Computed values

When Ba2HfSnO6 (space group I4/mmm) is calculated with G0W0@r²SCAN, before the exciton, the calculated QP gap Eg (G₀W₀, no e–h interaction) is 5.94 eV.
When PdCl (space group Cmcm) is calculated with optB86b-vdW, the formation energy per atom is -0.17 eV/atom.
We ran DFT-r2SCAN on Ta3Ni2AlC (space group Fd-3m) and found that its formation energy per atom is -0.55 eV/atom.
When Pt3Zn2S2 (space group R-3m) is calculated with DFT-r2SCAN, the D_calc is 10.96 g/cm3, the energy above the convex hull of competing phases is 227 meV atom⁻¹, the energy of cohesion is 4.12 eV/atom and the DOS at EF is 0.23 per eV per atom.
When RaMg2Cl6 (space group P-31m) is calculated with r²SCAN+rVV10, the formation energy per atom is -2.44 eV/atom.
When Ag3Ti2F14 (space group P-1) is calculated with r²SCAN+U, the maximum atomic magnetic moment μ_max is 0.44 μ_B, the saturation magnetic polarisation Js is 0.04 T and the absolute value of the spin polarization at EF is 100 %.
We ran r²SCAN+U on perovskite sodium uranate(V) and found that its D_calc is 7.27 g/cm3 and its energy above the convex hull of competing phases is -56 meV atom⁻¹. As measured, it has a density of 7.2 g/cm³ (orthorhombic CaTiO3 type, X-ray density, X-ray powder diffraction).
When RbYbPt5 (space group P4/mmm) is calculated with DFT-r2SCAN, the net magnetization is 0.11 μB per atom.
We ran DFT-r2SCAN on Ce2FeReN6 (space group P21/c) and found that its bulk modulus is 191 GPa.
We ran DFT-r2SCAN on Li3Zr3N5 (space group R3m) and found that its calculated direct band gap is 1.19 eV.
We ran DFT-r2SCAN on K2TiP2 (space group I-42d) and found that its net magnetization is 0.00 μB per atom.
We ran r²SCAN0 on lithium metagermanate (space group C2/m) and found that its calculated direct band gap is 8.25 eV and its D_calc is 4.56 g/cm3. Measurements on Li2GeO3 (Cmc21) find an optical gap of 6.0 eV and a density of 3.5 g/cm³ (single crystal, 293 K, ultrasonic velocity).
When zinc pyroarsenate (space group C2/m) is calculated with r²SCAN+rVV10, the D_calc is 5.04 g/cm3, the energy above the convex hull of competing phases is 17 meV atom⁻¹ and the energy of cohesion is 4.19 eV/atom.
We ran HSEsol on Hg2WSe2 (space group R3m) and found that its mean atomic volume is 22.5 Å3/atom.
We ran G0W0@r²SCAN, before the exciton on cesium phosphate (space group I-42m) and found that its calculated QP gap Eg (G₀W₀, no e–h interaction) is 6.19 eV.
When barium calcium carbonate (space group R-3) is calculated with DFT-r2SCAN, the D_calc is 3.48 g/cm3, the energy above the convex hull of competing phases is 18 meV atom⁻¹ and the energy of cohesion is 6.07 eV/atom. In experiments on BaCa(CO3)2 (barytocalcite, P21/m), the density is 3.66 g/cm³ (measured specific gravity, natural mineral).
We ran DFT-r2SCAN on K4ZnP2 (space group R-3m) and found that its mean atomic volume is 34.1 Å3/atom. Measurements on it find a volume of 34.53 Å³/atom (diffraction).
When Cs3Ag3P2 (space group Cmcm) is calculated with DFT-r2SCAN, the formation energy per atom is -0.39 eV/atom.
When TaPtSi (space group Pnma) is calculated with DFT-r2SCAN, the rigidity modulus is 82 GPa and the modulus of elasticity is 220 GPa.
When SrZnGe (space group P-6m2) is calculated with DFT-r2SCAN, the formation energy per atom is -0.60 eV/atom.
We ran r²SCAN+U on CsFeO3 (space group P-1) and found that its D_calc is 4.65 g/cm3 and its energy above the convex hull of competing phases is 52 meV atom⁻¹.
When RbYO2 (space group R-3m) is calculated with DFT-r2SCAN, the D_calc is 5.02 g/cm3, the energy above the convex hull of competing phases is -115 meV atom⁻¹ and the energy of cohesion is 5.59 eV/atom.
We ran r²SCAN+rVV10 on Pb7Hg3S10 (space group R3m) and found that its formation energy per atom is -0.50 eV/atom.
When RePd7 (space group Fm-3m) is calculated with DFT-r2SCAN, the formation energy per atom is 0.11 eV/atom.